Calculations on Li2SnTeO6 (Pnn2) with HSE06 hybrid DFT yield a theoretical least direct gap of 4.21 eV. In the lab, Li2SnTeO6 (Pnn2) shows a band gap of 4.0 eV. Calculations on MgCdS2 (I-42d) with r²SCANh yield a theoretical least direct gap of 3.31 eV, a density of 3.49 g/cm³ and an energy above competing phases of 16 meV/atom. With r2SCAN meta-GGA, we obtain for Cs2FeVO5 (Imma) a theoretical least direct gap of 2.78 eV. Calculations on PbAl2O4 (Ama2) with GGA-PBE yield a theoretical least direct gap of 3.97 eV. Calculations on 9R-BaGeO3 (R-3m) with r2SCAN meta-GGA yield a theoretical least direct gap of 2.80 eV. With HSE06 hybrid DFT, we obtain for LiPO3 (C2/c) a theoretical least direct gap of 8.06 eV and a density of 2.53 g/cm³. Experimentally, LiPO3 (phase not stated) has a density of 2.461 g/cm³. Calculations on Tl5Tm2Bi3Te10 (Cmcm) with HSE06 hybrid DFT (remark: 4f levels left out) yield a theoretical least direct gap of 0.81 eV. With r²SCAN+rVV10, we obtain for SrZrSiO5 (C2/c) a theoretical least direct gap of 4.97 eV. Calculations on SrSiP2 (I-42d) with r²SCANh yield a theoretical least direct gap of 2.00 eV, a density of 3.21 g/cm³ and an energy above competing phases of 17 meV/atom. With HSE06 hybrid DFT, we obtain for MgTiF6 (Fm-3m) a theoretical least direct gap of 6.94 eV, a density of 2.71 g/cm³ and an energy above competing phases of -80 meV/atom. Calculations on PbWO4 (Cmc2_1) with r²SCANh yield a theoretical least direct gap of 2.79 eV and a density of 9.12 g/cm³. In the lab, PbWO4 (scheelite, I41/a) shows a band gap of 3.9 eV and a density of 8.3 g/cm³ (single crystal). With GGA-PBE, we obtain for rutile-type CaBr2 (P42/mnm) (no spin) a theoretical least direct gap of 4.45 eV.